DFT results

With linear response in r2SCAN, we obtain for Ca3MgO [Pm-3m] an electron-phonon coupling constant λ of 0.19.
With r2SCAN+rVV10, we obtain for the (11-20) face of ordered RbNaSnSbBr0.5Cl0.5 [R3m] a specific surface energy of 0.46 J/m².
With hybrid DFT (HSE06), we obtain for TlGa3O6 [Cm] a calculated smallest direct gap of 2.67 eV, a calculated energy gap including spin-orbit interaction of 2.66 eV, a theoretical density of 7.17 g/cc and a ΔE vs. competing phases of 56 meV atom⁻¹.
Calculations on AgHgAsF6 [P312] with hybrid DFT (HSE06) yield a calculated E_g of 2.30 eV.
With PBEsol with the coupling to phonons, we obtain for Zr4Pd5Sb5 [I-4] a Sommerfeld coefficient of 13.74 mJ/(mol K²).
Calculations on copper tantalum telluride (Cu3TaTe4) [P-43m] with r2SCAN+rVV10 yield a mean atomic volume of 25.8 Å³/atom.
Calculations on Ca2YTe3 [P4/nmm] with isotropic Eliashberg theory in PBEsol yield an isotropic Eliashberg T_c of 0.4 K.
With DFT (r2SCAN), we obtain for CsPd2P2 [I4/mmm] a mean atomic volume of 24.3 Å³/atom.
With DFT (r2SCAN), we obtain for the (113) face of TlBa3Cu8Te2Se6 [P4/mmm] a workfunction of 4.30 eV.
Calculations on YAlC [Cmcm] with rev-vdW-DF2 yield a formation energy per atom of -0.50 eV per atom.
Calculations on Cu5Zn4Al [R-3m] with DFT (r2SCAN) yield an rms Fermi velocity of 13.22 10⁵ m/s, an ω_p (E ∥ a) of 9.03 eV, an intraband plasma frequency for b-axis polarisation of 9.03 eV and a plasma frequency ω_p along c of 8.29 eV.
With DFT (r2SCAN), we obtain for MgIn2Ga2O7 [P63mc] a theoretical density of 6.05 g/cc, a ΔE vs. competing phases of 33 meV atom⁻¹ and a cohesive energy E_c of 4.81 eV per atom.
Experimentally, Fe3Ga (Pm-3m) has a volume of 12.45 Å³/atom (diffraction). With DFT (r2SCAN), we obtain for L12 Fe3Ga a mean atomic volume of 12.1 Å³/atom.
With DFT (r2SCAN), we obtain for Cu2BN [R3m] a bulk modulus of 82 GPa.
Calculations on ordered Ba0.5Sr0.5La2BeO5 [P21] with DFT (r2SCAN) yield a bulk modulus of 127 GPa.
Calculations on CaZr2N3 [C2/m] with DFT (r2SCAN) yield a shear modulus of elasticity of 154 GPa and a modulus of elasticity in tension of 369 GPa.
Calculations on Li2Cu3Ag [R-3m] with DFT (r2SCAN) yield a bulk modulus of 78 GPa.
With DFT (r2SCAN), we obtain for Ti3W4Si4N13 [P-3m1] a magnetic moment per atom of 0.00 μB per atom.
With r2SCAN+rVV10, we obtain for Nb4C3S2 [P-3m1] a formation energy per atom of -0.87 eV per atom.
Calculations on Co3BeSi4 [I-4m2] with DFT (PBEsol) yield a theoretical density of 5.37 g/cc, a ΔE vs. competing phases of 35 meV atom⁻¹ and a total density of states (TDOS) at E_F of 0.44 per eV per atom.
With DFT (r2SCAN), we obtain for PdPtS2 [P42/m] a theoretical density of 8.79 g/cc, a ΔE vs. competing phases of 15 meV atom⁻¹ and a cohesive energy E_c of 4.41 eV per atom.
With r2SCAN+rVV10, we obtain for Tb5BS4 [I4/m] a bulk modulus of 98 GPa.
Calculations on boron monosulfide (BS) [P2/m] with hybrid DFT (HSE06) yield a calculated smallest direct gap of 4.05 eV.
With hybrid DFT (HSE06), we obtain for AgScSe2 [R-3m] a calculated E_g of 1.93 eV.